DFT results

crystal, space group, case, theory, remark, result, experiment
rhombohedral strontium nitride fluoride, #166, with the lattice vectors of Ba2NF, mTASK, -, computed smallest direct gap 3.921 eV, -
triclinic BiBa4P3O10, #1, -, PBEsol, without LO-TO splitting, highest zone-center phonon 876 cm⁻¹, -
cubic RhNaCs2F6, #225, biaxially strained by +4.5% in the (001) plane, PBEsol, -, "energy relative to the unstrained cell 11.78 meV/atom; mean in-plane stress, positive in tension 2.304 GPa", -
rhombohedral magnesium diiodide, #166, -, PET-MAD-S 1.6+D3(BJ) (machine-learned potential), -, volume 34 Å³ per atom, "MgI2 (P-3m1): volume 34.18 Å³/atom (150 K, diffraction)"